Simulation summary

orthorhombic Fe2GaMn (space group Immm, No. 71), (100) facet, 8.8 Å film
functional: r2SCAN
net magnetization: 2.27 μB/atom

tetragonal MnTe4 (space group P4/mcc, No. 124)
functional: PBEsol
remark: not the ground state
net magnetization: 0.55 μB/atom

Ruddlesden-Popper Fe2O6Sr3, (101) facet, 11.2 Å film
functional: AM05
remark: not the ground state
net magnetization: 0.81 μB/atom

orthorhombic Mg2MnSe3 (space group Imm2, No. 44), (100) facet, 8.4 Å film
functional: r2SCAN
remark: not the ground state
net magnetization: 0.83 μB/atom

rhombohedral CrInO3 (space group R-3, No. 148), (10-11) facet, 8.6 Å film
functional: r2SCAN+rVV10
net magnetization: 0.40 μB/atom

hexagonal manganese monogermanide (space group P6/mmm, No. 191)
functional: optB86b-vdW
net magnetization: 0.96 μB/atom
measured: MnGe (cubic B20 (FeSi type), P213): saturation moment per atom 1 μB (ceramic, high-field magnetisation)

hexagonal InNdPt (space group P-62m, No. 189)
functional: HSE06
net magnetization: 1.13 μB/atom

orthorhombic Ag5Ni3Pt (space group Imm2, No. 44)
functional: r2SCAN
net magnetization: 0.23 μB/atom

Ge2Mn3SiZr3, slab cut parallel to the (10-10) plane, about 11 Å thick (on the ordered crystal's own axes), with Sn for the outermost Ge
functional: vdW-DF2
net magnetization: 0.68 μB/atom

rhombohedral CuGdO2 (space group R-3m, No. 166), (11-20) facet, 3.6 Å film
functional: HSE06
net magnetization: 1.75 μB/atom

Ni3Pt4W2, slab cut parallel to the (100) plane, about 8 Å thick (on the ordered crystal's own axes), with Co for the outermost Ni
functional: r2SCAN
net magnetization: 0.17 μB/atom

Hf2Co6B (space group Fm-3m), (111) surface, 17.2 Å film
functional: PBEsol
net magnetization: 0.30 μB/atom

monoclinic CoNiW2 (space group C2/m, No. 12), (010) facet, 6.9 Å film
functional: PBEsol
remark: doubtful
net magnetization: 0.07 μB/atom

tetragonal AgTbTe2 (space group P-421m, No. 113), (100) facet, 6.9 Å film
functional: HSE06
remark: not the ground state
net magnetization: 1.50 μB/atom

tetragonal Al5FeMn4 (space group P4/mmm, No. 123)
functional: r2SCAN
net magnetization: 1.04 μB/atom

GdBiO4 (space group P21/c)
functional: HSE06
net magnetization: 1.17 μB/atom

M-type gadolinium tantalate (space group C2/c, No. 15), (010) facet, 11.0 Å film
functional: HSE06
net magnetization: 1.17 μB/atom

trigonal NiS4Ta2 (space group P-3m1, No. 164), ultrathin sheet, 2 layers
functional: HSE06+D3(BJ)
net magnetization: 0.25 μB/atom

theta-iron carbide
functional: HSE06
net magnetization: 2.13 μB/atom
measured: saturation moment per atom 1.2 μB (cementite, 291 K, average per Fe atom at 18 C)

orthorhombic EuIrSn2 (space group Cmcm, No. 63), (010) facet, 5.5 Å film
functional: PBEsol
net magnetization: 1.71 μB/atom

tetragonal Al4CoRh5 (space group P4/mmm, No. 123), (110) facet, 6.3 Å film
functional: PBEsol
net magnetization: 0.30 μB/atom

GaNi4Pt4, slab cut parallel to the (100) plane, about 8 Å thick (on the ordered crystal's own axes), with Fe for the outermost Ni
functional: LDA
net magnetization: 0.83 μB/atom

WIrCo2 (space group Cmcm), (010) surface, 8.9 Å film
functional: r2SCAN+rVV10
net magnetization: 0.60 μB/atom

monoclinic As4Fe (space group C2/m, No. 12), (001) facet, 4.6 Å film
functional: rev-vdW-DF2
net magnetization: 0.19 μB/atom

tetragonal As2Mn3O2Sr2 (space group I4/mmm, No. 139)
functional: r2SCAN
net magnetization: 1.53 μB/atom

monoclinic CdFe2Mn2Ta (space group C2, No. 5)
functional: PBEsol
net magnetization: 0.77 μB/atom

Ta5W4Zn, slab cut parallel to the (101) plane, about 13 Å thick ({510} on the underlying cubic axes), with V for the outermost Ta
functional: HISS
net magnetization: 0.14 μB/atom

orthorhombic AsFe2NSr (space group Cmcm, No. 63), (100) facet, 5.8 Å film
functional: PBEsol
net magnetization: 0.26 μB/atom

tetragonal N2TeU2 (space group I4/mmm, No. 139), (101) facet, 11.0 Å film
functional: r2SCAN
net magnetization: 0.80 μB/atom

CsYMnBr6 (space group P312), (11-20) surface, 14.0 Å film
functional: EV93
net magnetization: 0.56 μB/atom

orthorhombic CoK2Pd2S4 (space group Fmmm, No. 69)
functional: PBEsol
net magnetization: 0.11 μB/atom

AuFe2Pt, slab cut parallel to the (110) plane, about 8 Å thick
functional: PBEsol
net magnetization: 1.60 μB/atom